LiAgPb2Cl6 (R3), neutral Cl vacancy (site 1 of 2), 40-atom cell
functional: r2SCAN0
remark: doubtful
computed largest gap near E_F: 2.128 eV

Al4GaPAs4 (Cm)
functional: rSCAN
remark: doubtful: it includes the strain energy of another functional's geometry
ΔE_f: -0.62 eV atom⁻¹

Al2YLa (P4/mmm)
functional: HSE
density of states within about 0.4 eV of the Fermi energy: 0.348 states/eV per atom

Co6IrTi (P4/mmm)
functional: GGA-PBEsol
density of states within about 0.4 eV of the Fermi energy: 1.444 states/eV per atom
near-E_F spin polarization: 4.77 %
max. atomic spin moment m_s: 0.841 μB

Cu2AgCo3 (Pm)
functional: PBEsol+DMFT
largest screened d-shell local moment in the paramagnetic phase: 1.303 μB
maximum equal-time d-shell moment: 1.746 μB
quasiparticle mass enhancement 1/Z: 4.334

CuAu3Hf2 (P4mm), (110) facet, 4.9 Å film
functional: HSE
remark: doubtful: it includes the strain energy of another functional's geometry
specific surface energy: 1.23 J/m²

Ta4MoS3Se7 (Cm)
functional: MS1
density of states within about 0.4 eV of the Fermi energy: 0.526 states/eV per atom

NbSrO3 (R-3c)
functional: r²SCAN
ΔE_f: -3.09 eV atom⁻¹

MoLi2OF5 (Cm), neutral V_F defect (site 2 of 3), 27-atom cell, from the pure elements
functional: HSE
remark: doubtful: it includes the strain energy of another functional's geometry
formation energy: 4.76 eV

LaSrNaF6 (P3)
functional: PBEsol+D3
remark: doubtful: it includes the strain energy of another functional's geometry
ΔE_f: -4.13 eV atom⁻¹

LaSrNSe (Pca21)
functional: HSE
computed bandgap: 2.48 eV

CuUPO (P4/nmm), (100) facet, 3.7 Å film
functional: HSE
max. atomic spin moment m_s: 1.648 μB

La4Rh3 (I-43d), neutral Rh-on-La antisite, 28-atom cell, La-rich
functional: mBEEF
remark: doubtful: it includes the strain energy of another functional's geometry
formation energy: 3.68 eV

Ga3CuNd (I4mm)
functional: SOGGA
net magnetic moment μ: 0.68 μB/atom

IrSr2Ba2S6 (R32)
functional: LDA
remark: doubtful: it includes the strain energy of another functional's geometry
mixing energy relative to Ba4IrS6 and Sr4IrS6 in the R-3c structure: 14.18 meV/atom

chalcopyrite CuBS2
functional: DSH
computed largest gap near E_F: 3.088 eV
computed HOMO-LUMO gap: 3.088 eV
experiment: band gap 3.61 eV (powder, UV-Vis diffuse reflectance)